According to HSEsol, orthorhombic cesium lead tribromide (uniaxially strained by +1% along [100]) has a theoretical band gap of 3.67 eV.
At the HSE06@PBE level, ordered In₀.₅Ga₀.₅Se (I222, no. 23) (+2% (001) biaxial strain) shows a theoretical band gap of 0.65 eV.
According to GGA-PBEsol, NiCo₂Ir (P6̄m2, no. 187) (at the lattice parameters of FeCo₂Ni) has a theoretical band gap of 0.00 eV.
According to GGA-PBEsol, Ti₃YBa₂O₈ (P4/mmm, no. 123) has a theoretical band gap of 0.00 eV.
According to r²SCAN, Pb3NbPO8 (R3m) (on the lattice of Pb3VPO8) has a theoretical band gap of 3.31 eV.
At the GGA-PBEsol level, TaScNO (P6̄m2, no. 187) (at the lattice parameters of ScTaCO) shows a theoretical band gap of 0.00 eV.
At the r²SCAN level, ordered ZnS₀.₅Se₀.₅ (P4̄m2, no. 115) shows a theoretical band gap of 2.17 eV.
At the LAK level, TiWSi₂ (Pmc2₁, no. 26) shows a theoretical band gap of 0.00 eV.
According to WC, rocksalt tin antimonide (uniaxially strained by +1% along [001]) has a theoretical band gap of 0.00 eV. As measured, unstrained SnSb (alloy, R-3m) has a band gap of 0 eV (metallic, no gap).
According to HSEsol, antimony arsenide (R3m, no. 160) has a theoretical band gap of 0.00 eV. In experiments on SbAs (R3m), the band gap is 0 eV (metallic, no gap).
According to r2SCAN+D3(BJ), Bi₂SnP₂I₂ (R3m, no. 160) has a theoretical band gap of 0.00 eV.
According to RPBE, beta-quartz germanium oxide (P6₂22, no. 180) has a theoretical band gap of 3.38 eV. In the lab, GeO2 (rutile, P42/mnm) shows a band gap of 4.68 eV.